We ran GGA-PBEsol on a (010) film of CaZr5N6 (about 15 Å thick ({110} on the underlying cubic axes)) and found that its work function is 2.89 eV.
As measured, SrZnO2 (Pnma) has a band gap of 3.95 eV (nanostructure, optical absorption edge). We ran HSE on SrZnO2(100) surface [No. 62] (5.8 Å film) (remark: doubtful: the cells may differ in a second way, such as a distortion that only some of them made, so their differences needn't come from the stated change) and found that its theoretical band gap is 2.98 eV.
We ran GGA-PBEsol on a neutral Mo vacancy defect (VMo) (site 2 of 3) in Hf2Ta3Mo3C8 [No. 1] (32-atom cell, from the pure elements) and found that its formation energy is 2.88 eV.
When Ba2Bi2O2Te3(010) surface [No. 12] (8.7 Å film) is calculated with PBEsol+D3(BJ), the ionization potential is 4.26 eV.
We ran MS1 on Ba2Zn(110) surface [No. 139] (14.3 Å film) and found that its work function is 2.42 eV.
We ran PBEsol+DMFT on Mn2IrAl(110) surface [No. 216] (4.1 Å film) and found that its largest lasting moment of a d shell in the paramagnet is 4.041 μB and its largest instantaneous moment of a d shell is 4.120 μB.
When a neutral Sn-on-Hf antisite in HfSnS2Te2 [P3m1] (24-atom cell, from the pure elements) is calculated with MACE-MPA-0 (machine-learned potential) (remark: doubtful: it includes the strain energy of another functional's geometry), the formation energy is 3.04 eV.
When a neutral Rh vacancy in ZrRhAs [P31m] (27-atom cell) is calculated with r²SCAN, the density of states within about 0.4 eV of the Fermi level is 0.481 states/eV per atom.
We ran r2SCAN+D3(BJ) on Zn2HgS3 [No. 1] and found that its volume is 19.2 Å³ per atom.
We ran PET-OMat-S (machine-learned potential) on the (11-20) surface of SrMnTeO6 [P312] (10.2 Å film) and found that its surface energy is 1.11 J/m².
When Ba2Mg2PbGe [Imma] is calculated with HSE12, the theoretical band gap is 0.00 eV.
We ran GGA-PBEsol on Co substituting for Fe in Hf2Fe2Zn [P4/mbm] (1 in 12) (remark: doubtful) and found that its net spin moment of the cell is 0.592 μB.
We ran GGA-PBEsol on HfAlC2 [No. 123] and found that its volume is 11.3 Å³ per atom.
We ran HSE06+D3 on a 2D form of Mo2S2SeTe [No. 8] (1 layer) and found that its theoretical smallest direct gap is 1.949 eV.
We ran HSE on Cd5Se2STe2 [No. 44] and found that its formation energy is -0.67 eV per atom.
We ran BEEF-vdW on RhAuIn4(101) surface [No. 123] (11.1 Å film) (remark: doubtful: it includes the strain energy of another functional's geometry) and found that its surface energy is 0.67 J/m².
When Ir2Sn3(110) surface [No. 15] (10.3 Å film) is calculated with r2SCAN+SOC (remark: doubtful: it includes the strain energy of another functional's geometry), the surface energy is 1.27 J/m².
We ran r2SCAN+rVV10 on CrMnSe4 [P2/m] and found that its volume is 20.5 Å³ per atom.
We ran LAK on Ni on the Cu site (NiCu) in CuGa5 [No. 140] (1 in 4) (remark: doubtful: it includes the strain energy of another functional's geometry) and found that its substitution energy is -1.01 eV.
When Ga on the Zn site (GaZn) (site 2 of 2) in MgBe2Zn2S5 [No. 160] (1 in 6) is calculated with HSE (remark: doubtful: it includes the strain energy of another functional's geometry), the substitution energy is 2.08 eV.
When ordered W0.75Mo0.25C(100) surface [No. 44] (7.2 Å film) is calculated with GGA-PBEsol, the surface energy is 4.05 J/m².
Experimentally, undoped Sr2SnO4 (Cmce) has an optical gap of 4.6 eV (roughly, at an unstated temperature, by optical absorption). When As on the Sn site (AsSn) in Sr2SnO4 [No. 138] (1 in 4) is calculated with r2SCAN+rVV10, the theoretical widest gap near the Fermi level is 2.164 eV and the theoretical gap between filled and empty levels is 0.000 eV.
We ran HSE on Ti5IrGa2(100) surface [No. 139] (9.0 Å film) and found that its density of states within about 0.2 eV of the Fermi level is 0.661 states/eV per atom.
We ran HSE on AgAl3(100) surface [No. 129] (8.6 Å film) and found that its theoretical band gap is 0.00 eV.